- NiAs-type CrSe (space group P63/mmc): r²SCAN volume 19.2 Å³/atom; vs experiment: volume 17.69 Å³/atom (diffraction)
- orthorhombic InNiO3 (space group Pnma): HSE06 volume 10.0 Å³/atom
- schafarzikite (FeSb2O4): r2SCAN+U volume 16.0 Å³/atom; vs experiment: volume 15.58 Å³/atom (diffraction)
- corundum-type dirhodium trioxide: r²SCAN volume 10.6 Å³/atom
- Pb4SnSe5 (space group R-3m): r2SCAN+rVV10 volume 28.5 Å³/atom
- tetragonal Cd2TeS (space group P-4m2): HSE06+D3 volume 28.7 Å³/atom
- cubic Pt7Mg (space group Fm-3m): r²SCAN volume 15.2 Å³/atom
- orthorhombic PbNi2Sc2 (space group Cmmm): r²SCAN volume 17.9 Å³/atom
- cubic SnZnZr6 (space group Pm-3): r²SCAN volume 21.6 Å³/atom
- Li4RuH5 (space group I4/m): PBEsol volume 7.8 Å³/atom
- orthorhombic SrBa3O4 (space group Amm2): r²SCAN volume 20.4 Å³/atom
- monoclinic Mn2BaO4 (space group P2_1/m): r2SCAN+U volume 13.9 Å³/atom
- tetragonal Sn2Ni2Ce (space group P4/nmm): r²SCAN volume 19.9 Å³/atom; vs experiment: Sn2Ni2Ce (I4/mmm): volume 19.95 Å³/atom (diffraction)
- SrSiN2 (space group P21/c): r²SCAN volume 13.8 Å³/atom; vs experiment: volume 13.81 Å³/atom (diffraction)
- rhombohedral lithium nitrate (space group R-3c): r2SCAN+rVV10 volume 9.2 Å³/atom
- monoclinic BiSrO3 (space group P2_1/c): HSE06 volume 15.4 Å³/atom; vs experiment: volume 15.38 Å³/atom (diffraction)
- hexagonal chromium dinitride (space group P6_3/mmc): r²SCAN volume 7.8 Å³/atom
- TaNb5C6 (space group C2/m): r²SCAN volume 11.2 Å³/atom
- Pr4FeSn8 (space group Pmm2): r²SCAN volume 27.4 Å³/atom
- MnCo2Ga4 (space group P4/mmm): r²SCAN volume 13.7 Å³/atom
- monoclinic Al2Ag2Te3S (space group C2): HSE06+D3 volume 26.7 Å³/atom
- triclinic InSbO4·H2O (space group P-1): r²SCAN volume 12.3 Å³/atom
- monoclinic Pt7Mn3 (space group C2/m): r²SCAN volume 14.9 Å³/atom
- TaCoNi2 (space group Amm2): r²SCAN volume 11.9 Å³/atom
- cubic GaNi6La12 (space group Im-3): r²SCAN volume 27.6 Å³/atom
- monoclinic silicon dibromide dichloride (space group P2_1/c): rev-vdW-DF2 volume 30.7 Å³/atom
- Rh7In (space group Fm-3m): r²SCAN volume 14.3 Å³/atom
- orthorhombic CdAg2SiS4 (space group Pmn2_1): r²SCAN volume 22.2 Å³/atom
- cubic Ir3Fe13 (space group Pm-3m): r²SCAN volume 12.4 Å³/atom
- tetragonal CrCs4Se4 (space group P4_2/nmc): r2SCAN+rVV10 volume 39.6 Å³/atom
- chalcopyrite silver thioaluminate: r2SCAN+rVV10 volume 21.0 Å³/atom; vs experiment: volume 20.80 Å³/atom (diffraction)
- BaAs2 (space group Pc): r2SCAN+rVV10 volume 29.4 Å³/atom; vs experiment: volume 28.99 Å³/atom (diffraction)